DFT results

Calculations on Sr4GeS5 in I4, no. 79 (4 GPa) with TM yield an atomic volume of 24 Å³/atom.
With r²SCAN, we obtain for Ga2Al3As5 in Cm an atomic volume of 23 Å³/atom.
With vdW-DF3-opt1, we obtain for ordered GeS1.75Te0.25 in Pm, no. 6 an atomic volume of 21 Å³/atom.
With CAM-B3LYP, we obtain for Pb2GeSe2Te in P3m1, no. 156 (remark: doubtful: it relaxed to a cell whose proportions differ from the given one's by over 8%) an atomic volume of 32 Å³/atom.
With PET-MAD-S 1.6+D3(BJ) (machine-learned potential), we obtain for HfSrO3 in Cmcm, no. 63 ((001) in-plane biaxial strain of -2%) an atomic volume of 13 Å³/atom.
Calculations on LiCaTeI in R3m with LDA yield an atomic volume of 36 Å³/atom.
Calculations on ScRhNiCd in F-43m with HSE yield an atomic volume of 16 Å³/atom.
With GGA-PBEsol, we obtain for ordered ZnS0.5Se0.25Te0.25 in R3m, no. 160 an atomic volume of 22 Å³/atom.
With GGA-PBEsol, we obtain for Ti3C in Cmmm, no. 65 an atomic volume of 14 Å³/atom.
With GGA-PBEsol, we obtain for Sn2Ge7CSi2 in P1, no. 1 an atomic volume of 22 Å³/atom.
Calculations on Rb2KTeF in P4/mmm, no. 123 with SevenNet-l3i5 (machine-learned potential) yield an atomic volume of 33 Å³/atom.
With AM05, we obtain for ZnAgCd in P-6m2, no. 187 an atomic volume of 17 Å³/atom.
Calculations on Cu2AuAsTe4 in I-42m, no. 121 with GGA-PBEsol yield an atomic volume of 27 Å³/atom.
Calculations on zincblende CdTe in F-43m, no. 216 (uniaxial [110] strain of +3%) with GGA-PBEsol yield an atomic volume of 34 Å³/atom. When unstrained CdTe (F-43m) is measured, the volume is 34.01 Å³/atom (diffraction).
With r2SCAN+SOC, we obtain for Ti2AlSiGe in Imm2 an atomic volume of 15 Å³/atom.
Calculations on Ag2GeSe2Te in Cmc21, no. 36 with LDA yield an atomic volume of 26 Å³/atom.
Calculations on ordered Ga0.375Al0.625As in P3m1, no. 156 with GGA-PBEsol yield an atomic volume of 23 Å³/atom.
Calculations on ordered Hg0.75Zn0.25S0.5Te0.5 in Pmm2, no. 25 ((001) in-plane biaxial strain of +1.2%) with Stillinger-Weber (force field) yield an atomic volume of 28 Å³/atom.
With HISS, we obtain for TaRuAgCu in Pmmm an atomic volume of 15 Å³/atom.
Calculations on Nb2GaC MAX phase in P63/mmc with GGA-PBEsol yield an atomic volume of 14 Å³/atom.
With r²SCAN, we obtain for SnPtZr in F-43m, no. 216 (uniaxial [001] strain of +3%) an atomic volume of 22 Å³/atom.
Calculations on In2S3 in C2/m with LDA yield an atomic volume of 22 Å³/atom. When In2S3 (R-3c) is measured, the volume is 21.83 Å³/atom (diffraction).
With PET-MAD-S 1.6 (machine-learned potential), we obtain for AgAl4 in C2/m an atomic volume of 16 Å³/atom.
Calculations on In6WO12 in R-3 (-1.5% biaxial strain in the (0001) plane) with PET-OMAD-S+D3(BJ) (machine-learned potential) yield an atomic volume of 12 Å³/atom. In the lab, unstrained In6WO12 (R-3) shows a volume of 12.19 Å³/atom (diffraction).
Calculations on CuPdPtCr in F222, no. 22 with HSE yield an atomic volume of 14 Å³/atom.
Calculations on GaNiFeMn in F-43m, no. 216 with r²SCAN yield an atomic volume of 12 Å³/atom.
With PET-MAD-S 1.6 (machine-learned potential), we obtain for B2Al2P3Sb in R3m, no. 160 an atomic volume of 18 Å³/atom.
Calculations on NiCo3Ta2 in R-3m, no. 166 with r²SCAN yield an atomic volume of 12 Å³/atom.
Calculations on cubic FeVSb (uniaxial [001] strain of +1%) with r²SCAN yield an atomic volume of 16 Å³/atom.
With Stillinger-Weber (force field), we obtain for Zn3CdSSeTe2 in Cm an atomic volume of 26 Å³/atom.
Calculations on In3Ni2 in P-3m1, no. 164 with r2SCAN+rVV10 yield an atomic volume of 17 Å³/atom. When In3Ni2 (P-3m1) is measured, the volume is 17.65 Å³/atom (diffraction).
With HSE12s, we obtain for CoIn4 in I4/mmm, no. 139 an atomic volume of 22 Å³/atom.